Compound  Space group  System  Functional  Remark  Result  expt.
Ag₅Cu₂Pt  P4/mmm, No. 123  -  r2SCAN  -  bulk modulus 130 GPa  -
Nb20Co3Pt6Al  P2/m  -  r2SCAN  -  cell volume per atom 16.6 Å3/atom  -
Ba2TeSe  R-3m  -  HSE06  -  calculated smallest valence-to-conduction band separation at the same k-point 2.75 eV; calculated electronic band gap E_g with SOC included 2.13 eV  -
HfV2Ga4  I4/mmm  (112) surface  r2SCAN  -  surface energy σ 1.76 J m⁻²  -
Sn₂SeS  Pmc2₁, No. 26  -  optB86b-vdW  -  cell volume per atom 25.8 Å3/atom  -
Ga₂Mg₃BaGe₂O₁₀Cl₂  C2, No. 5  -  HSE06  -  calculated smallest valence-to-conduction band separation at the same k-point 5.63 eV; density 4.36 g cm⁻³; ΔE vs. competing phases 31 meV per atom  -
Ni2O3  R-3c  -  r2SCAN  -  net magnetization 0.40 μ_B/atom  -
Ni₁₂Si(111) surface  Im-3, No. 204  -  r2SCAN  -  surface energy σ 2.18 J m⁻²  -
Zn₂CuNi₅N  P4/mmm, No. 123  -  r2SCAN  -  cell volume per atom 10.7 Å3/atom  -
Cu2Be3B  R-3m  -  PBEsol  -  net magnetization 0.00 μ_B/atom  -
Rh₃La₄  I-43d, No. 220  -  r2SCAN  -  cell volume per atom 25.9 Å3/atom  volume 25.70 Å³/atom (diffraction)
In₄NiSr(130) surface  Cmcm, No. 63  spin polarization neglected  r2SCAN  -  surface energy σ 0.80 J m⁻²  -
Bi₂PbSr₂Si₃O₁₂  P2₁/m, No. 11  -  r2SCAN  -  cell volume per atom 14.5 Å3/atom  -
IrTi₂₀Sc₆N₂₇(100) surface  Fm-3m, No. 225  -  r2SCAN  -  surface energy σ 1.33 J m⁻²  -
Na3AgSn2S6  C2/m  -  r2SCAN+rVV10  -  density 4.09 g cm⁻³; ΔE vs. competing phases 9 meV per atom; E_coh per atom 3.52 eV per atom  -
KLa2Ti6Bi10  Fmmm  -  r2SCAN+rVV10  -  area-averaged γ of the equilibrium crystal shape (ECS) 0.49 J m⁻²; Wulff area ratio A_{hkl}/A_total for the dominant form 60 %; flatness of the Wulff construction 3.22; crystal elongation from the Wulff construction 1.03; sphericity (Wulff construction) 0.74; E_f of a 5 nm nanoparticle -0.397 eV per atom  -
Ti₇AlN₈(100) surface  Fm-3m, No. 225  -  r2SCAN  on the AlTi3N4 side of (100), next to N and Ti  E_a(H₂* dissociation, r2SCAN) 0.85 eV; r2SCAN E_act for surface dissociation of H₂ (gas-phase initial state) 0.69 eV; H₂ dissociated-state energy with the fragments next to each other (r2SCAN meta-GGA) 0.54 eV; r2SCAN TS energy for H₂ dissociation relative to the gas-phase molecule and clean surface 0.69 eV  -
delafossite copper(I) aluminate  R-3m, No. 166  -  HSEsol  -  net magnetization 0.00 μ_B/atom  -
B3S3F3  P63/m  -  optB86b-vdW  -  formation enthalpy -1.47 eV per atom  -
TcMnSi₁₄N₃₂  P-1, No. 2  -  r2SCAN  -  shear modulus G 325 GPa; elastic modulus (E) 738 GPa  -
Cd7P2O4S6F4  P-4  -  r2SCAN+rVV10  -  net magnetization 0.00 μ_B/atom  -
Lu2BeO4  Pnma  -  r2SCAN  -  net magnetization 0.00 μ_B/atom  -
BiLi₇S₂  C2/m, No. 12  neutral V_S defect  r2SCAN+rVV10  -  total magnetic moment difference (cell with one vacancy minus perfect cell) 0.00 μB  -
In₃Gd₁₂PbO₂₄  R-3, No. 148  -  r2SCAN  -  formation enthalpy -3.19 eV per atom  -